Crystal  Symmetry  System  Theory  Remark  Highest phonon wavenumber at q = 0 (without LO–TO splitting) [cm^-1]  expt.
rhombohedral ordered In$_{0.5}$Ga$_{0.5}$AlO$_{3}$  R3  -  MACE-MPA-0 (machine-learned potential)  without LO-TO splitting  666  -
tetragonal ordered CsSnCl$_{1.5}$Br$_{1.5}$  P$\bar{4}$m2  -  MACE-MPA-0+D3(BJ) (machine-learned potential)  without LO-TO splitting  225  -
TaMoN  I-4m2  -  PET-OMAD-S (machine-learned potential)  without LO-TO splitting  635  -
rhombohedral ordered Cd$_{0.5}$Zn$_{0.5}$Se$_{0.5}$Te$_{0.5}$  R3m  under uniaxial strain of +1.5% in the [1$\bar{1}$00] direction, other dimensions fixed  DFT-PBEsol  without LO-TO splitting  203  -
tetragonal NaO$_{4}$I  I4$_{1}$/a  under uniaxial strain of +2.4% in the [110] direction  DFT-r2SCAN  without LO-TO splitting  847  unstrained NaO4I (I41/a): highest zone-centre phonon 847.3 cm⁻¹ (powder, 293 K, Raman)
rhombohedral MgZrO$_{3}$ (magnesium zirconate)  R3c  -  DFT-PBE  without LO-TO splitting  716  -
rocksalt lanthanum arsenide  -  under uniaxial strain of +1% in the [110] direction  DFT-PBEsol  without LO-TO splitting  132  -
trigonal ordered HgSe$_{0.5}$Te$_{0.5}$  P3m1  -  PET-OMat-S (machine-learned potential)  without LO-TO splitting  146  -
Fe3Co2Mn  Cmmm  -  PET-OMat-S (machine-learned potential)  without LO-TO splitting  302  -
orthorhombic YbSi  Cmcm  under uniaxial strain of +1.6% in the [100] direction  DFT-PBEsol  without LO-TO splitting  396  -
tetragonal ordered HgS$_{0.5}$Se$_{0.5}$  P$\bar{4}$m2  -  DFT-r2SCAN  without LO-TO splitting  224  -
trigonal ordered W$_{0.5}$Mo$_{0.5}$S$_{0.5}$Te$_{1.5}$  P3m1  under uniaxial strain of -1.2% in the [1$\bar{1}$00] direction  rVV10  without LO-TO splitting  377  -
trigonal SrBi$_{2}$O$_{6}$  P$\bar{3}$1m  under uniaxial strain of -1.5% in the [0001] direction  MACE-MPA-0 (machine-learned potential)  without LO-TO splitting  579  -
trigonal CTa$_{2}$  P$\bar{3}$m1  cell parameters taken from CV$_{2}$  DFT-PBEsol  without LO-TO splitting  885  -
SnSiO4  P2  -  MACE-MPA-0 (machine-learned potential)  without LO-TO splitting  1002  -
cuprite-type silver oxide  -  -  DFT (LDA)  without LO-TO splitting  603  highest zone-centre phonon 540 cm⁻¹ (powder, 300 K, far-infrared absorption)
tetragonal GeBiInSe$_{4}$  I$\bar{4}$m2  -  DFT (LDA)  without LO-TO splitting  150  -
tetragonal Ga$_{2}$AlN$_{3}$  I$\bar{4}$m2  applied [100]–[001] shear of +3%  DFT-PBEsol  without LO-TO splitting  734  -
orthorhombic ordered GaP$_{0.5}$As$_{0.5}$  Pmn2$_{1}$  -  PET-OMAD-S (machine-learned potential)  without LO-TO splitting  359  -
orthorhombic Ta$_{3}$AlC$_{4}$  Cmmm  -  DFT-PBE  without LO-TO splitting  749  -
In3PAsSb  P3m1  -  PET-MAD-S 1.6 (machine-learned potential)  without LO-TO splitting  300  -
fluorite-type strontium chloride  -  -  DFT-PBE  without LO-TO splitting  171  -
cubic potassium tantalate  -  +1.6% (111) biaxial strain  DFT-PBEsol  without LO-TO splitting  515  unstrained KTaO3 (Pm-3m): highest zone-centre phonon 543 cm⁻¹ (powder, 300 K, infrared reflectivity)
ZrPt2NiSi4  Pm  -  DFT-PBEsol  without LO-TO splitting  409  -